alpha-silicon nitride, Ga on the Si site (site 2 of 2), sublattice concentration 1/12
functional: DFT (PBE)
calculated widest gap near the Fermi level: 4.505 eV
calculated gap between filled and empty levels: 0.000 eV
observed: undoped Si3N4 (P31c): optical gap = 5.6 eV (powder, diffuse reflectance edge)

Hf2TiVO8 [Pm], P substituting for O (site 3 of 8), 1 in 16
functional: WC
calculated widest gap near the Fermi level: 0.749 eV
calculated gap between filled and empty levels: 0.188 eV

ordered Zr0.5Hf0.5O2 [P-4m2], neutral Hf interstitial, 24-atom supercell
functional: DFT (PBEsol)
calculated widest gap near the Fermi level: 2.082 eV
calculated gap between filled and empty levels: 0.814 eV

In2B2AsP3 [Pm]
functional: MS2
calculated widest gap near the Fermi level: 0.325 eV
calculated gap between filled and empty levels: 0.325 eV

Pb3ZrTi2O9 [P4mm], neutral O vacancy (site 6 of 6), 30-atom supercell
functional: HSE06 hybrid DFT
calculated widest gap near the Fermi level: 1.419 eV
calculated gap between filled and empty levels: 0.753 eV

zinc-blende GaP [F-43m]
functional: DFT (PBEsol)
calculated widest gap near the Fermi level: 1.493 eV
calculated gap between filled and empty levels: 1.493 eV
observed: band gap = 2.24 eV (p-type)

HfSnSi2O8 [I-4m2], neutral Sn-on-Si antisite defect (site 2 of 2), 36-atom supercell
functional: RPBE
calculated widest gap near the Fermi level: 2.276 eV
calculated gap between filled and empty levels: 2.276 eV

zinc-blende SiGe [F-43m]
functional: DFT (PBE)
calculated widest gap near the Fermi level: 0.607 eV
calculated gap between filled and empty levels: 0.607 eV
observed: Si0.5Ge0.5 (alloy, amorphous): optical gap = 1.43 eV (film, hydrogenated a-Si,Ge:H, about 50 at.% Ge, magnetron sputtered, Tauc plot)

ScHO2 [Cmc2_1], N on the O site (3-fold site), x_N = 25%
functional: r2SCAN+D3(BJ)
calculated widest gap near the Fermi level: 2.576 eV
calculated gap between filled and empty levels: 0.675 eV

KCrP2S7 [C2]
functional: r2SCAN meta-GGA
calculated widest gap near the Fermi level: 2.006 eV
calculated gap between filled and empty levels: 2.006 eV

GeSi3 [R-3m]
functional: DFT-LDA
calculated widest gap near the Fermi level: 0.478 eV
calculated gap between filled and empty levels: 0.478 eV

MgZnSn2O6 [R3], Cu on the Zn site, sublattice concentration 1/4
functional: revPBE+D3(BJ)
remark: doubtful
calculated widest gap near the Fermi level: 1.263 eV

ordered W0.5Mo0.5O3 [P4cc]
functional: PBE0
calculated widest gap near the Fermi level: 2.721 eV
calculated gap between filled and empty levels: 2.721 eV

Zn3SeTe2 [P3m1], neutral Te-on-Se antisite (site 2 of 2), 36-atom cell
functional: HSE06@PBE
calculated widest gap near the Fermi level: 1.583 eV
calculated gap between filled and empty levels: 1.583 eV

TiSiO4 [Cmmm]
functional: HSEsol
calculated widest gap near the Fermi level: 2.618 eV
calculated gap between filled and empty levels: 2.618 eV

ordered In0.5Al0.5Sb [Cm], Hf on the In site (site 1 of 2), x_Hf = 25%
functional: revPBE
remark: doubtful: the moment doesn't fit the electron count, so bands are partly filled on this k-mesh
calculated widest gap near the Fermi level: 0.594 eV
calculated gap between filled and empty levels: 0.000 eV

TiSnS2Se2 [P3m1]
functional: r2SCAN+rVV10
calculated widest gap near the Fermi level: 0.404 eV
calculated gap between filled and empty levels: 0.404 eV

PbSnI4 [R-3m], Te on the I site (next to 3 Pb), x_Te = 25%
functional: DFT-LDA
calculated widest gap near the Fermi level: 1.054 eV
calculated gap between filled and empty levels: 0.000 eV

CaPbF4 [R-3m], neutral Pb vacancy, -1% biaxial strain in the (0001) plane (cubic {111}), 24-atom supercell
functional: HSE06@PBE
calculated widest gap near the Fermi level: 3.477 eV
calculated gap between filled and empty levels: 2.376 eV

CdTiCl6, sheet
functional: HSE06 hybrid DFT
calculated widest gap near the Fermi level: 3.429 eV
calculated gap between filled and empty levels: 3.429 eV

InGa6AlN8 [Pm]
functional: r2SCAN+D3(BJ)-ATM
calculated widest gap near the Fermi level: 1.905 eV
calculated gap between filled and empty levels: 1.905 eV

PbSbO2Br [I4mm]
functional: DFT-LDA
calculated widest gap near the Fermi level: 1.220 eV
calculated gap between filled and empty levels: 1.220 eV
observed: PbSbO2Br (alloy, I4/mmm): band gap = 2.67 eV (UV/Vis diffuse reflectance)

CrSiTe3, neutral Cr-on-Si antisite in a sheet, 30-atom cell
functional: HSE06 hybrid DFT
remark: doubtful: the step to a band edge, which was taken from another method's bands, may not hold here
calculated widest gap near the Fermi level: 0.602 eV
calculated gap between filled and empty levels: 0.602 eV

SnSb2Te4 [R-3m], neutral Sn vacancy, 28-atom supercell
functional: DFT-LDA
calculated widest gap near the Fermi level: 0.481 eV
calculated gap between filled and empty levels: 0.000 eV